DFT results

orthorhombic praseodymium scandate
functional: B3LYP
remark: of the electrons alone, at long wavelengths
optical refractive index: 2.06
optical birefringence: 0.0472
experimental value: PrScO3 (Pnma): refractive index = 2.2 (film, ellipsometry at 400 nm)

green phase Gd211
functional: PBE0
theoretical band gap E_g: 4.40 eV

γ-titanium aluminide
functional: optB88-vdW
elastic modulus C33: 170 GPa
elastic modulus C44: 108 GPa
elastic modulus C66: 40.9 GPa

tetragonal spinel lithium zinc niobate
functional: r2SCAN
lattice constant a: 6.075 Å
unit-cell edge length c: 8.356 Å
experimental value: a = 6.082 Å (tetragonally distorted spinel)

SrGeO3 (Pm-3m)
functional: BEEF-vdW
isotropic modulus of rigidity: 115 GPa
Young's modulus of a randomly oriented polycrystal: 276 GPa
orientation-averaged Poisson's ratio: 0.197
elastic modulus C11: 267 GPa
elastic modulus C12: 93.8 GPa
elastic modulus C13: 93.8 GPa

Ba2InSe5Y (Cmc2_1)
functional: r²SCAN+rVV10
cell volume per atom: 29.7 Å^3/atom
experimental value: volume = 29.37 Å³/atom (153 K, diffraction)

α-AlCe3
functional: r2SCAN
cell volume per atom: 26.5 Å^3/atom
experimental value: volume = 29.27 Å³/atom (diffraction)

CdCuO6Se2 (P2_1/c)
functional: RPBE
remark: it relaxed far from the starting structure; in its own antiferromagnetic order
net magnetic moment μ: 0.00 μ_B/atom

C40 vanadium disilicide
functional: SCAN
lattice constant a: 4.534 Å
unit-cell edge length c: 6.311 Å
experimental value: a = 4.56, c = 6.36 Å (C40)

zircon-type thulium orthophosphate
functional: PBE0
remark: the highest of several in any direction
LO(Γ) frequency: 1211 1/cm

TbScO3 (Pnma), on the r2SCAN structure
functional: HSE06
remark: 4f levels left out
theoretical band gap E_g: 6.34 eV
experimental value: TbScO3 (Pnma): band gap = 5.61 eV (film, ellipsometry)

AgIn3K2Se6 (C2/c), on the r2SCAN+rVV10 structure
functional: DD-RSH-CAM with spin-orbit coupling
theoretical band gap E_g: 2.69 eV